DFT results

- AuInSe3Sn (space group Cmcm, No. 63): r2SCAN+D3(BJ)-ATM cell volume per atom 25.3 Å^3/atom
- Al2Si2TeSe (space group P2/m): LDA cell volume per atom 24.5 Å^3/atom
- Au3BiNa2RbSb (space group R3m, No. 160): HSE06 cell volume per atom 28.2 Å^3/atom
- NiSe4Y5 (space group I4/m, No. 87): r2SCAN+rVV10 cell volume per atom 23.5 Å^3/atom
- CuGd3O6 (space group P-1, No. 2): SevenNet-0+D3(BJ) (machine-learned potential) cell volume per atom 13.1 Å^3/atom
- Co3InSc2 (space group P6_3/mmc, No. 194): r²SCAN (remark: doubtful) cell volume per atom 15.9 Å^3/atom
- LiBaInCl6 (space group P312): PBEsol cell volume per atom 27.3 Å^3/atom
- AgBr2Cs (space group P4/nmm, No. 129): r²SCAN cell volume per atom 36.0 Å^3/atom [measured: AgBr2Cs (Cmcm): volume 33.86 Å³/atom (diffraction)]
- FeNb2S6 (space group Cm, No. 8): BEEF-vdW cell volume per atom 19.7 Å^3/atom
- Al3IrRu2Sc3 (space group P-62m, No. 189): PBEsol cell volume per atom 16.7 Å^3/atom
- IrSiZr (space group Pnma, No. 62): PBEsol cell volume per atom 15.8 Å^3/atom
- Sc4Pt3Ge (space group Pmm2): r²SCAN cell volume per atom 18.8 Å^3/atom
- YTiVIr2 (space group F222): MACE-MPA-0 (machine-learned potential) (remark: doubtful: it relaxed to a cell whose proportions differ from the given one's by over 8%) cell volume per atom 18.7 Å^3/atom
- AlAs6In5 (space group R3, No. 146): PET-OMAD-S (machine-learned potential) cell volume per atom 27.3 Å^3/atom
- InGaAl4P6 (space group P1): PBEsol cell volume per atom 21.1 Å^3/atom
- AgCuSi2Zr (space group F222, No. 22): optPBE-vdW cell volume per atom 16.1 Å^3/atom
- Pt5Ta (space group C2/m, No. 12): EAM (force field) cell volume per atom 15.5 Å^3/atom
- LiMgPtSb (space group F-43m, No. 216): PET-OMAD-S (machine-learned potential) cell volume per atom 16.8 Å^3/atom
- NbW3 (space group Immm, No. 71): OFR2 cell volume per atom 16.1 Å^3/atom
- In2Pd3Zn (space group P4/mmm, No. 123): PET-MAD-S 1.6 (machine-learned potential) cell volume per atom 16.3 Å^3/atom
- Ta2Ti3C5 (space group Immm): PBEsol cell volume per atom 10.3 Å^3/atom
- MgPb2SnTe4 (space group P-1, No. 2): PBEsol cell volume per atom 31.0 Å^3/atom
- HfSi (hafnium monosilicide) (space group Fm-3m, No. 225): PET-OMAD-S (machine-learned potential) cell volume per atom 18.5 Å^3/atom [measured: HfSi (Pnma): volume 16.97 Å³/atom (diffraction)]
- IrLa2NiRu2 (space group C2/m, No. 12): N12 cell volume per atom 17.9 Å^3/atom
- Mo4TaTi (space group Cmmm, No. 65): PBEsol cell volume per atom 15.6 Å^3/atom
- Ag2CuSn (space group Pmmn, No. 59): PBEsol cell volume per atom 16.8 Å^3/atom
- Cu2O2ScTe2Y (space group P4mm, No. 99): SevenNet-0 (machine-learned potential) cell volume per atom 18.1 Å^3/atom
- Cu2FeGe3 (space group Cmmm, No. 65): r²SCAN cell volume per atom 15.1 Å^3/atom
- fluorite-type nickel disilicide: r²SCAN cell volume per atom 13.0 Å^3/atom [measured: volume 13.17 Å³/atom (diffraction)]
- As4W (space group C2/c, No. 15): PBEsol cell volume per atom 19.5 Å^3/atom
- hcp Y (space group P63/mmc): HSE06 cell volume per atom 33.7 Å^3/atom [measured: volume 33.18 Å³/atom (diffraction)]
- Ac2H2SSe (space group C2/m, No. 12): r²SCAN cell volume per atom 21.2 Å^3/atom